Calculated properties

Formula; Symmetry; System; Theory; Cell volume per atom [Å³/atom]; expt.
NbPd2; #71; at 2 GPa; r²SCAN+SOC; 15.4; -
RbIn2TlSe4; #187; +2% biaxial strain in the (10-10) plane; PBEsol; 27.8; -
HfPdAgAl; #216; -; r2SCAN; 16.9; -
δ-YH2; Fm-3m; -; HSE06; 11.7; volume = 12.02 Å³/atom (diffraction)
NaZnP; #187; -; PET-OMAD-S (machine-learned potential); 20.3; -
ordered TaCuSiAs0.5P0.5; #99; -; HSE06; 14.5; -
HfNi3; #221; -; revTPSS; 12.4; -
hexagonal magnesium boron nitride; -; +1.6% biaxial strain in the (10-10) plane; PBEsol; 12.6; unstrained Mg3BN3 (P63/mmc): volume = 12.46 Å³/atom (diffraction)
KS8; #139; -; r²SCAN+D4; 28.8; -
Sn3HgPb2S6; #162; -; r2SCAN; 24.9; -
ZrV3; #225; -; LDA; 14.5; -
tungsten semicarbide; #140; -; MS-PBEl; 11.9; -
yttrium oxytelluride; #139; at 10 GPa; LDA; 16.4; -
ScRhZn2Cd2; #44; -; mBEEF; 17.0; -
MgAgCu2; #119; -; PET-OMAD-S (machine-learned potential); 14.2; -
Pd2Mg3; #164; -; LAK; 19.4; -
MgY2ScN; P4/mmm; -; r2SCAN; 21.6; -
NbCu2Ag; P4/mmm; -; LDA; 13.9; -
MnAu2; I4/mmm; -; SCAN+rVV10; 16.2; -
NbRu2Al; #225; +0.8% uniaxial strain along [001]; PBEsol; 14.4; unstrained NbRu2Al (Fm-3m): volume = 14.43 Å³/atom (diffraction)
BaAu2HfSe3S; P1; -; PBEsol; 26.8; -
Cs2PbF6; #164; at 1.5 GPa; r2SCAN; 18.9; -
BaAgCuAs2; I-4m2; -; PBEsol; 21.1; -
BaMgSb; #139; -; SCAN; 32.7; -